DFT results

| compound | symmetry | system | functional | remark | result | observed |
|---|---|---|---|---|---|---|
| Ti3Mo5 | P4/mmm | +2.4% equibiaxial strain in (110) | PBEsol | doubtful | E_strain 13.73 meV atom⁻¹ | - |
| NiAl2Cu3 | Pmmm | - | r2SCAN | without LO-TO splitting | highest phonon wavenumber at q = 0 (without LO–TO splitting) 350 1/cm | - |
| YSi2 | P6/mmm | -2% uniaxial strain along [0001] | r2SCAN | - | density of states within about 0.2 eV of the Fermi energy 0.556 states/eV per atom; mean Fermi velocity ⟨vF⟩ 7.357 10⁵ m/s; E_strain 3.047 meV atom⁻¹; uniaxial stress (tension positive) -2.412 GPa | - |
| cubic boron nitride | - | - | HSE06@PBE | - | calculated direct gap Eg,dir 10.60 eV | BN (hexagonal (layered), P63/mmc): smallest direct gap = 6.42 eV (film, 300 K, photocurrent excitation spectroscopy) |
| HfFeCoIn | F-43m | - | PBEsol | - | calculated E_gap 0.0 eV | - |
| Ti3MnFe2 | P4/mmm | - | TM | doubtful | density of states within about 0.2 eV of the Fermi energy 0.529 states/eV per atom; maximum local spin moment 0.571 μ_B | - |
| Cd3Hg3SSe5 | Cm | - | B3LYP | - | calculated direct gap Eg,dir 0.781 eV | - |
| NiTi2S4 | C2/m | - | PBEsol+SOC | - | calculated E_gap 0.0 eV | - |
| Fe2Rh5Cu | I4/mmm | - | BEEF-vdW | - | density of states within about 0.4 eV of the Fermi energy 1.268 states/eV per atom; maximum local spin moment 2.975 μ_B | - |
| La8Cu2Ag | C2/m | -2.4% equibiaxial strain in (010) | PBEsol | - | mean atomic volume 28 Å³/atom | - |
| Mg2SeS | Pmc21 | - | AM05 | - | me* 0.23 m0 | - |
| ordered In0.5Al0.5Ag3 | P4/mmm | - | WC | - | heat of formation -0.1 eV/atom | - |